First-principles data

Task: estimate the r2SCAN+rVV10 result for Cu2HgS2Se2Si (C2, no. 5).
Answer: flatness of the equilibrium shape 1.22, share of the equilibrium shape on its main form of face 29 % and mean surface energy of the equilibrium shape 0.556 J/m²

Q: What does r2SCAN give for Cu2Hf3Se8Tl2 (C2/m, no. 12)?
A: The magnetic moment is 0.0 μB/atom.

Q: What does PBEsol give for C4Zr5 (I4/m, no. 87)?
A: The formation energy is -0.9 eV/atom.

Task: estimate the r2SCAN result for the (001) surface of AgV4O10 (Cm) (slab: large).
Answer: adsorption energy of CO by r2SCAN -0.093 eV

Q: What does RPBE give for HfMoNb2 (Immm, no. 71) (remark: −2.70 eV on another face)?
A: The adsorption energy of O by RPBE is -2.309 eV.

Q: What does an optimally tuned hybrid (PBE-based) give for KAlTe2 (I4/mcm)?
A: The tuned share of exact exchange at short range is 38.5 % and the spread of the Wannier function that it's tuned on is 2.87 Å².

Experiment gives CaSnO3 (R-3) a volume of 13.29 Å³/atom (diffraction).
Task: estimate the r2SCAN+rVV10 result for ilmenite-type calcium stannate.
Answer: volume 13 Å³/atom

Task: estimate the r2SCAN result for Mn15Ni16Zn (Fm-3m, no. 225).
Answer: density 7.66 g/cm³, energy above competing phases 1 meV/atom, cohesive energy 4.18 eV/atom and states at Fermi level 0.47 per eV per atom

Task: estimate the the study of a defect in HSE06 (with r2SCAN+rVV10's lattice and size correction) result for F replacing Se in AlGaSe3 (Cc, no. 9).
Answer: defect's donor level by HSE06, below the conduction-band bottom 1.01 eV, defect's acceptor level by HSE06, above the valence-band top 1.52 eV and defect's deepest level by HSE06, from the nearer band edge 1.01 eV

Q: What does r2SCAN+rVV10 give for the (11-1) surface of Ag3BiTe4 (C2/m)?
A: The surface energy is 0.5 J/m2.

Q: What does optB86b-vdW give for IrSr3 (Pnma, no. 62)?
A: The magnetic moment is 0.0 μB/atom.

Q: What does r2SCAN+rVV10 give for Ag2CdGeS3Te (Cm, no. 8)?
A: The bulk modulus is 53 GPa.

Q: What does r2SCAN give for a (310)-oriented Pt7Ti3 surface (C2/m, no. 12)?
A: The surface energy is 2.0 J/m2.

Task: estimate the r2SCAN result for Al6CrHf (P4/mmm, no. 123).
Answer: volume 16 Å³/atom

Task: estimate the r2SCAN+rVV10 result for Sr2Pr2NiCrO8 (Amm2).
Answer: volume 13 Å³/atom

Q: What does r2SCAN give for a (001)-oriented Ac4Pt3Te surface (Amm2, no. 38)?
A: The surface energy is 0.5 J/m2.